Calculated properties

When ReZr (#221) is calculated with r2SCAN+rVV10, the mean atomic volume is 17.7 Å³/atom.
We ran HSE on AgRaTeF (#129) and found that its calculated VBM–CBM gap is 2.21 eV.
We ran r²SCAN on Pb2DyNa (#123) and found that its formation enthalpy is -0.41 eV atom⁻¹.
We ran HSE on beta-GaSe (#194) and found that its calculated lowest direct bandgap is 1.66 eV. When GaSe (P63/mmc) is measured, the smallest direct gap is 1.97 eV (powder, diffuse reflectance).
We ran GGA-PBEsol on MoTiZr2Sb2 (#115) and found that its calculated VBM–CBM gap is 0.00 eV.
When BiAlTh2 (#225) is calculated with r²SCAN, the crystallographic density Dx is 10.09 g/cm^3, the energy relative to competing phases is 353 meV per atom, the cohesive energy is 4.67 eV atom⁻¹ and the DOS(EF) is 1.49 per eV per atom.
When TiLi5N3 (#44) is calculated with r²SCAN, the calculated VBM–CBM gap is 3.09 eV.
We ran r²SCAN on Zn2Si5O12 (#1) and found that its net magnetic moment μ is 0.00 Bohr magnetons per atom.
When VO2F (P1) is calculated with r²SCAN, the crystallographic density Dx is 3.40 g/cm^3, the energy relative to competing phases is -4 meV per atom and the cohesive energy is 5.45 eV atom⁻¹.
When Cs2SCl5 (#123) is calculated with r2SCAN+rVV10, the crystallographic density Dx is 3.02 g/cm^3, the energy relative to competing phases is 61 meV per atom and the cohesive energy is 2.74 eV atom⁻¹.
When InCu2La (#225) is calculated with r2SCAN+rVV10, the crystallographic density Dx is 7.99 g/cm^3, the energy relative to competing phases is 63 meV per atom, the cohesive energy is 4.08 eV atom⁻¹ and the DOS(EF) is 0.35 per eV per atom.
We ran r²SCAN on CaHg2 (P6/mmm) and found that its minimum eigenvalue of the electron-phonon resistivity tensor ρe-ph at 300 K is 18.11 uOhm cm, its resistivity anisotropy ρ_max/ρ_min is 1.60, its phonon contribution to the resistivity at 77 K (Ziman formula, r2SCAN meta-GGA) is 5.61 uOhm cm, its r2SCAN relative temperature coefficient of the electron-phonon resistivity, d(ln ρ)/dT, at 300 K is 0.34 % per K, its r2SCAN Drude scattering time τ at 300 K is 7.4 fs and its unscreened plasma frequency ωp from the r²SCAN functional is 5.23 eV.
When ScSrS2 (#166) is calculated with r²SCAN, the formation enthalpy is -2.21 eV atom⁻¹.
We ran r²SCAN on NiAs-type BaO (remark: without LO-TO splitting) and found that its highest phonon wavenumber at q = 0 (without LO–TO splitting) is 432 1/cm. In the lab, BaO (Fm-3m) shows a highest zone-centre phonon of 146 cm⁻¹ (infrared TO mode).
When AgBiF4 (P4/mmm) is calculated with r²SCAN, the crystallographic density Dx is 7.16 g/cm^3 and the cohesive energy is 3.56 eV atom⁻¹.
We ran r2SCAN+rVV10 on Th2AlH4 (I4/mcm) and found that its net magnetic moment μ is 0.00 Bohr magnetons per atom.
We ran r²SCAN on YTiGe (P4/nmm) and found that its net magnetic moment μ is 0.16 Bohr magnetons per atom.
When AuYSe2 (#166) is calculated with G₀W₀@r2SCAN (with r2SCAN's spin-orbit coupling added), the calculated smallest direct gap from G0W0 with spin-orbit coupling is 3.46 eV and the calculated direct QP gap minus fundamental QP gap (G_0W_0, SOC included) is 0.88 eV.
When Al3IrTh3Si2 (#189) is calculated with r²SCAN, the mean atomic volume is 21.1 Å³/atom.
When Ta2CaNa2O7 (#139) is calculated with HSE, the mean atomic volume is 13.1 Å³/atom.
We ran r²SCAN on Zn2Rh3Y (#191) and found that its calculated VBM–CBM gap is 0.00 eV.
When RbIO2F2 (Pca21) is calculated with r2SCAN+rVV10, the net magnetic moment μ is 0.00 Bohr magnetons per atom.
We ran r²SCAN on Li2LaIn (P63/mmc) and found that its mean atomic volume is 23.6 Å³/atom.
We ran a constant relaxation time in r2SCAN with spin-orbit coupling on CdI2-type HfS2 and found that its CRTA Seebeck coefficient α at an n-type doping level of 10²¹ cm⁻³ and 600 K is -140 uV/K and its thermopower at 600 K for hole doping of 10²¹ cm⁻³ within the constant scattering time approximation is 95 uV/K.